First-principles data

Task: estimate the DFT (r2SCAN) result for ZnCu$_{2}$SiS$_{2}$Se$_{2}$ in No. 42 (-1% biaxial strain in the (001) plane) (remark: without LO-TO splitting).
Answer: highest Γ-point phonon frequency 465 cm^-1

Task: estimate the PET-MAD-S 1.6 (machine-learned potential) result for SnSrCs$_{2}$Te$_{4}$ in No. 121 (on the lattice of Rb2SrSnTe4) (remark: without LO-TO splitting).
Answer: highest Γ-point phonon frequency 180 cm^-1

Task: estimate the DFT (r2SCAN) result for Au2AlGaS4 in I-4 (on the lattice of Ag2AlGaS4) (remark: without LO-TO splitting).
Answer: highest Γ-point phonon frequency 417 cm^-1

Q: What does PET-OMAD-S (machine-learned potential) give for Ga$_{4}$Ti$_{2}$Lu in No. 139 (+1.2% uniaxial strain along [001]) (remark: without LO-TO splitting)?
A: The highest Γ-point phonon frequency is 287 cm^-1.

Task: estimate the DFT-PBEsol result for Sn$_{2}$Pb$_{3}$Se$_{4}$Te in No. 160 (+2.25% shear strain between [0001] and [1-100]) (remark: without LO-TO splitting).
Answer: highest Γ-point phonon frequency 151 cm^-1

Q: What does r²SCAN+D3(BJ) give for Te2Se in R3m (at 1 GPa) (remark: without LO-TO splitting)?
A: The highest Γ-point phonon frequency is 207 cm^-1.

Task: estimate the hybrid DFT (HSE06) result for BaMgAl in I4/mmm (-2% uniaxial strain along [110]) (remark: without LO-TO splitting).
Answer: highest Γ-point phonon frequency 290 cm^-1

Task: estimate the DFT-PBEsol result for Al$_{3}$PtNb$_{2}$ in No. 194 (remark: without LO-TO splitting).
Answer: highest Γ-point phonon frequency 533 cm^-1

Q: What does DFT (r2SCAN) give for RbTaF$_{6}$ (rubidium hexafluorotantalate(V)) in No. 225 (remark: without LO-TO splitting)?
A: The highest Γ-point phonon frequency is 693 cm^-1.

Task: estimate the DFT-PBEsol result for Rh$_{3}$BaB$_{2}$ in No. 191 (+1% biaxial strain in the (0001) plane) (remark: without LO-TO splitting).
Answer: highest Γ-point phonon frequency 550 cm^-1

Q: What does DFT (r2SCAN) give for GaNiTa in No. 216 (+2% biaxial strain in the (001) plane, other dimensions held) (remark: without LO-TO splitting)?
A: The highest Γ-point phonon frequency is 256 cm^-1.

Q: What does DFT (r2SCAN) give for ZrBi$_{2}$CaO$_{6}$ in No. 148 (remark: without LO-TO splitting)?
A: The highest Γ-point phonon frequency is 661 cm^-1.

Task: estimate the DFT (r2SCAN) result for ordered AgInSe₀.₅S₀.₅Te in P1 (remark: without LO-TO splitting).
Answer: highest Γ-point phonon frequency 290 cm^-1

Task: estimate the PET-OMAD-S (machine-learned potential) result for LiAsSe2 in R3m (remark: without LO-TO splitting).
Answer: highest Γ-point phonon frequency 278 cm^-1

Q: What does hybrid DFT (HSE06) give for Al$_{2}$AgS$_{3}$I in No. 8 (remark: without LO-TO splitting)?
A: The highest Γ-point phonon frequency is 465 cm^-1.

Q: What does DFT (r2SCAN) give for BiAlZn$_{2}$O$_{6}$ in No. 146 (remark: without LO-TO splitting)?
A: The highest Γ-point phonon frequency is 656 cm^-1.

Task: estimate the DFT-PBEsol result for SnCd$_{4}$Te$_{5}$ in No. 71 (on the lattice of Pb4SnTe5) (remark: without LO-TO splitting).
Answer: highest Γ-point phonon frequency 98 cm^-1

Q: What does SevenNet-0 (machine-learned potential) give for SnCa$_{2}$F$_{8}$ in No. 12 (on the lattice of Sr2SnF8) (remark: without LO-TO splitting)?
A: The highest Γ-point phonon frequency is 527 cm^-1.

Q: What does DFT (r2SCAN) give for CdAg$_{2}$SiS$_{4}$ in No. 121 (remark: without LO-TO splitting)?
A: The highest Γ-point phonon frequency is 505 cm^-1.

Task: estimate the hybrid DFT (HSE06) result for PdRuTi$_{4}$ in No. 123 (remark: without LO-TO splitting).
Answer: highest Γ-point phonon frequency 356 cm^-1

Q: What does PET-MAD-S 1.6 (machine-learned potential) give for In$_{5}$LiCa in No. 123 (remark: without LO-TO splitting)?
A: The highest Γ-point phonon frequency is 361 cm^-1.

Task: estimate the DFT-PBEsol result for θ-aluminum(III) oxide in No. 12 (at 4.5 GPa) (remark: without LO-TO splitting).
Answer: highest Γ-point phonon frequency 838 cm^-1
Measurements on Al2O3 (corundum, R-3c) at ambient pressure find a highest zone-centre phonon of 751 cm⁻¹ (ceramic, Raman backscattering).

Task: estimate the DFT (r2SCAN) result for Sc$_{2}$SbTe in No. 123 (remark: without LO-TO splitting).
Answer: highest Γ-point phonon frequency 213 cm^-1

Q: What does DFT-PBEsol give for Zn$_{2}$Cd$_{2}$S$_{3}$Te in No. 160 (remark: without LO-TO splitting)?
A: The highest Γ-point phonon frequency is 325 cm^-1.

Task: estimate the DFT-PBEsol result for Pt$_{3}$Nb in No. 221 (remark: without LO-TO splitting).
Answer: highest Γ-point phonon frequency 171 cm^-1

Q: What does DFT (r2SCAN) give for MgCuAgSc in No. 216 (remark: without LO-TO splitting)?
A: The highest Γ-point phonon frequency is 257 cm^-1.

Q: What does DFT (r2SCAN) give for ordered PbS$_{0.8}$Se$_{0.2}$ in No. 12 (remark: without LO-TO splitting)?
A: The highest Γ-point phonon frequency is 217 cm^-1.

Q: What does BLYP give for Ag$_{3}$PS$_{4}$ (silver orthothiophosphate) in No. 215 (remark: without LO-TO splitting)?
A: The highest Γ-point phonon frequency is 407 cm^-1.

Q: What does DFT-PBEsol give for hexagonal-diamond germanium (remark: without LO-TO splitting)?
A: The highest Γ-point phonon frequency is 285 cm^-1.
Experimentally, Ge (P63/mmc) has a highest zone-centre phonon of 299 cm⁻¹ (4-layer polytype, powder, Raman).

Q: What does PET-MAD-S 1.6 (machine-learned potential) give for Sn$_{3}$HgPb$_{2}$Se$_{6}$ in No. 12 (-3% uniaxial strain along [010], other dimensions held) (remark: without LO-TO splitting)?
A: The highest Γ-point phonon frequency is 185 cm^-1.

Q: What does r²SCAN+D3(BJ) give for TeO$_{3}$ (tellurium(VI) oxide) in No. 167 (+3% uniaxial strain along [0001]) (remark: without LO-TO splitting)?
A: The highest Γ-point phonon frequency is 833 cm^-1.

Q: What does DFT-PBEsol give for InAg$_{6}$ in No. 12 (on the lattice of Ag6Al) (remark: without LO-TO splitting)?
A: The highest Γ-point phonon frequency is 179 cm^-1.